monoclinic indium tantalate by PBEsol -> bulk modulus B_0 181 GPa; vs experiment: bulk modulus = 179 GPa (wolframite)
ZrWC2 (P-6m2) by PET-OMAD-S (machine-learned potential) -> bulk modulus B_0 282 GPa
CuAl (R-3m) by PET-OMAD-S (machine-learned potential) -> bulk modulus B_0 108 GPa
InBNP (R3m) by PBEsol -> bulk modulus B_0 136 GPa
Pb2ZnSTe2 (P-3m1) by PET-OMAD-S (machine-learned potential) -> bulk modulus B_0 51 GPa
diiridium phosphide (Ir2P) (Fm-3m) by PBEsol -> bulk modulus B_0 307 GPa; vs experiment: bulk modulus = 306 GPa (cubic anti-fluorite (CaF2-type), 300 K, synchrotron powder XRD in diamond anvil cell)
PbSnS2 (R-3m) by PBEsol -> bulk modulus B_0 60 GPa
NbWCo6 (P-6m2) by PET-OMat-S (machine-learned potential) -> bulk modulus B_0 238 GPa
indium antimonide (InSb) by PBEsol -> bulk modulus B_0 43 GPa; vs experiment: bulk modulus = 46.6 GPa (293 K)
zincblende boron phosphide, +0.8% [001] uniaxial strain by PBEsol -> bulk modulus B_0 166 GPa; vs experiment: unstrained BP (F-43m): bulk modulus = 175 GPa (polycrystal, 298 K)
MgO (Fm-3m), +4.5% shear strain between [001] and [110] by PBEsol -> bulk modulus B_0 158 GPa; vs experiment: unstrained MgO (halite, Fm-3m): bulk modulus = 162 GPa
ZrWN (P3m1) by MACE-MPA-0 (machine-learned potential) -> bulk modulus B_0 197 GPa
zinc-blende InP (F-43m), at 2 GPa by PET-OMAD-S (machine-learned potential) -> bulk modulus B_0 75 GPa; vs experiment: InP (zincblende, F-43m) at ambient pressure: bulk modulus = 72.3 GPa (300 K, derived from measured elastic stiffnesses)
tetragonal PdO (P42/mmc), at 15 GPa by PBEsol -> bulk modulus B_0 250 GPa
rutile magnesium fluoride by PBEsol -> bulk modulus B_0 101 GPa; vs experiment: bulk modulus = 99.57 GPa (rutile, polycrystal, 298 K, isothermal, ultrasonic pulse)
B20 PtAl (P213), under 7.5 GPa pressure by PET-OMAD-S (machine-learned potential) -> bulk modulus B_0 221 GPa